Simulation summary

Co4SiP8 (I4_1/a) / DFT-PBE / lattice constant a 10.92 Å / lattice parameter c 6.172 Å
ZnGePAs (I2_12_12_1), +1% [010] uniaxial strain / DFT-PBE / lattice constant a 5.579 Å / unit-cell parameter b 5.700 Å / lattice parameter c 11.09 Å / D_calc 4.595 g/cc / mean nearest-neighbour distance 2.407 Å / shortest Ge–X distance (X in the first shell) 2.382 Å
In2VPO8 (Amm2), under biaxial strain of +2.4% in the (001) plane / DFT (r2SCAN) / lattice constant a 6.907 Å / unit-cell parameter b 5.679 Å / lattice parameter c 8.073 Å / D_calc 4.610 g/cc / mean nearest-neighbour distance 1.701 Å / shortest In–X distance (X in the first shell) 2.078 Å
Ba2LaNbO6 (C2/m) / DFT-PBEsol / lattice constant a 10.43 Å / unit-cell parameter b 6.040 Å / lattice parameter c 6.132 Å / D_calc 6.325 g/cc / mean nearest-neighbour distance 2.168 Å / β (conventional cell) 125.0 degrees
PbAl2ZrO6 (I-42m), pressurized to 10 GPa / DFT-PBE / lattice constant a 5.177 Å / lattice parameter c 7.557 Å / D_calc 7.353 g/cc / mean nearest-neighbour distance 1.984 Å / average Zr-site bond length (4 nearest neighbors) 2.123 Å
ZrTiNb2N4 (C2/m) / DFT-PBE / lattice constant a 10.40 Å / unit-cell parameter b 3.127 Å / lattice parameter c 5.419 Å / D_calc 7.273 g/cc / mean nearest-neighbour distance 2.170 Å / β (conventional cell) 99.20 degrees
ordered InP0.5As0.5 (R3m), under biaxial strain of +1.5% in the (0001) plane / DFT-PBEsol / lattice constant a 4.295 Å / lattice parameter c 82.18 Å / D_calc 5.092 g/cc / mean nearest-neighbour distance 2.586 Å / shortest P–X distance (X in the first shell) 2.551 Å / distance from P to its farthest first-shell neighbor 2.598 Å
δ-WN, +2.4% [1-100] uniaxial strain / DFT-PBE / lattice constant a 2.917 Å / lattice parameter c 2.890 Å / D_calc 15.64 g/cc / mean nearest-neighbour distance 2.204 Å / shortest N–X distance (X in the first shell) 2.204 Å / distance from N to its farthest first-shell neighbor 2.225 Å; vs measured: unstrained WN (hP2, P-6m2): a = 2.9 Å; unstrained WN (hexagonal, P-6m2): density 15940 kg/m³, or 15.94 g/cm³
4H hexagonal Ag / DFT-PBEsol / lattice constant a 2.868 Å / lattice parameter c 9.355 Å / D_calc 10.75 g/cc / mean nearest-neighbour distance 2.866 Å; vs measured: a = 2.886, c = 10 Å (diffraction); Ag (cubic close-packed, Fm-3m): density 10.5 g/cm³
InGaNAs (R3m), under biaxial strain of +2% in the (11-20) plane / DFT-PBEsol / lattice constant a 3.638 Å / lattice parameter c 20.24 Å / D_calc 6.014 g/cc / mean nearest-neighbour distance 2.238 Å / shortest N–X distance (X in the first shell) 2.102 Å / distance from N to its farthest first-shell neighbor 2.184 Å
PbFCl-type ZrOS, under biaxial strain of +1% in the (001) plane / DFT-PBE / lattice constant a 3.647 Å / lattice parameter c 6.344 Å / D_calc 5.482 g/cc / mean nearest-neighbour distance 2.383 Å / shortest O–X distance (X in the first shell) 2.208 Å / distance from O to its farthest first-shell neighbor 2.208 Å; vs measured: unstrained ZrOS (phase not stated): density 4.87 g/cm³
AlB2N2P (Imm2), -1.2% biaxial strain in the (001) plane / DFT-PBEsol / lattice constant a 2.527 Å / unit-cell parameter b 4.167 Å / lattice parameter c 14.60 Å / D_calc 2.324 g/cc / mean nearest-neighbour distance 1.594 Å / shortest Al–X distance (X in the first shell) 1.860 Å